Computed values

1. dimagnesium iron hexahydride (Fm-3m): DFT-HSE06 average volume per atom 7.1 Å^3/atom [measured: volume = 7.38 Å³/atom (diffraction)]